Computed values

At the PET-OMat-S (machine-learned potential) level, TiNbCo3Al3 intermetallic in P-4m2 shows a bulk modulus of 147 GPa.

At the SevenNet-0 (machine-learned potential) level, BeZnS2 (beryllium zinc sulfide) in I-42d shows a bulk modulus of 76 GPa.

According to PBE+D3(BJ), ZrMoS4 in P-6m2 has a bulk modulus of 52 GPa.

According to EAM (force field), Ti2MoCo intermetallic in P4/mmm has a bulk modulus of 142 GPa.

At the PET-OMat-S+D3(BJ) (machine-learned potential) level, Mg4SSeTe2 in P-42m shows a bulk modulus of 46 GPa.

According to PET-OMat-S (machine-learned potential), Ba3Cu2As4 (barium copper arsenide) in C2/m has a bulk modulus of 38 GPa.

At the PET-OMat-S (machine-learned potential) level, Zn2Mn2N (zinc manganese nitride) in Cmmm (remark: doubtful: it relaxed to a cell whose proportions differ from the given one's by over 8%) shows a bulk modulus of 91 GPa.

According to SevenNet-0 (machine-learned potential), NbAs (niobium arsenide) in I4_1md has a bulk modulus of 143 GPa. In the lab, it shows a bulk modulus of 180 GPa (tetragonal, high-pressure XRD).